Compound, Symmetry, Case, Theory, Remark, Result, lab value
orthorhombic TaVAsP, "Imm2, No. 44", -, DFT-LDA, -, volume 15 Å³/atom, -
monoclinic Sn₂HfGeN₄, "Cm, No. 8", under uniaxial strain of +2% in the [010] direction, DFT (PBEsol), -, static dielectric constant 23, -
rhombohedral YScSe₂, "R3̄m, No. 166", -, HSE06 hybrid DFT, -, calculated band gap 0.0 eV, -
tetragonal Ti₂MoNi, "P4/mmm, No. 123", -, PET-OMAD-S (machine-learned potential), -, shear modulus (Hill average) 49.69 GPa; Young's modulus (Hill average) 135.2 GPa; elastic constant C11 240.4 GPa; elastic constant C12 146.9 GPa; elastic constant C13 101.2 GPa; elastic constant C33 273.2 GPa, -
monoclinic RbNaGe₂H₆, "Pm, No. 6", -, DFT (PBEsol), -, calculated band gap 2.2 eV, -
Hf3S2Se2Te2, P3m1, -0.75% biaxial strain in the (0001) plane, DFT-LDA, -, density of states within about 0.2 eV of the Fermi level 0.234 states/eV per atom, -
tetragonal Ti₂Ir, "I4/mcm, No. 140", -, PBEsol+DMFT, -, largest lasting moment of a d shell in the paramagnet 0.198 μB; largest instantaneous moment of a d shell 1.606 μB; mass enhancement of the quasiparticles 1.206, -
NiAs-type MgS, P63/mmc, -, r2SCAN meta-GGA, -, highest zone-centre vibration of the computed cell 416.5 cm⁻¹, -
tetragonal Na₂Li₂Cl₃Br, "P4/mmm, No. 123", -, DFT (PBEsol), -, volume 20 Å³/atom, -
hexagonal triberyllium dinitride, -, -, DFT (PBEsol), without LO-TO splitting, highest zone-center phonon frequency 1108 cm-1, -
monoclinic SnGeSi, "C2/m, No. 12", -2.4% (100) biaxial strain, DFT (PBEsol), -, volume 24 Å³/atom, -
orthorhombic MgMnPt₂, "Pmmm, No. 47", under uniaxial strain of +2.25% in the [110] direction, OFR2, -, net magnetic moment 0.0 μB/atom, -
Mo2SSe2Te, P3m1, -, HISS+SOC, -, calculated band gap 0.0 eV, -
tetragonal AgGaTe₂ (silver gallium ditelluride), "I4̄2d, No. 122", -, PET-OMat-S (machine-learned potential), -, volume 32 Å³/atom, volume 29.51 Å³/atom (diffraction)
YTiNi4Ga2, P-6m2, on the lattice of YScNi4Ga2, DFT (PBEsol), -, density of states within about 0.2 eV of the Fermi level 0.756 states/eV per atom, -
rhombohedral BaB₂GeO₆, "R3̄, No. 148", under uniaxial strain of +0.75% in the [0001] direction, TM, -, calculated band gap 4.4 eV, -
NiAs-type PtSn, P63/mmc, +0.8% biaxial strain in the (11-20) plane, PET-OMAD-S (machine-learned potential), -, lowest optical phonon at the zone centre (negative if imaginary) 78.22 cm⁻¹, -
monoclinic GaAlInB₂N₅, "Cm, No. 8", -0.8% (001) biaxial strain, DD-r2SCANH, -, calculated band gap 3.7 eV, -
AuGaSe2, P42/m, -, r2SCAN meta-GGA, -, mean electron effective mass 0.76 m_e, -
trigonal CdHgMg₄S₆, "P3m1, No. 156", -, DFT (PBEsol), -, elastic constant C13 43.68 GPa; elastic constant C33 82.17 GPa; elastic constant C44 16.08 GPa; Poisson's ratio (Hill average) 0.366; longitudinal speed of sound in a polycrystal 4.767 km/s; transverse speed of sound in a polycrystal 2.188 km/s, -
Y2BiSbSe6, Pm, on the lattice of Y2BiSbS6, DFT (PBEsol), without LO-TO splitting, highest zone-center phonon frequency 234 cm-1, -
rhombohedral CoIr₃Sb₄Te₄, "R3, No. 146", -1.2% (0001) biaxial strain, DFT (PBEsol), -, calculated band gap 0.4 eV, -
monoclinic Rb₂WO₂F₄, "C2/m, No. 12", same cell size and shape as K₂WO₂F₄, r2SCAN0+SOC, -, calculated band gap 5.3 eV, -
orthorhombic Ba₃MgO₄, "Cmmm, No. 65", -, r2SCAN+D3(BJ), without LO-TO splitting, highest zone-center phonon frequency 466 cm-1, -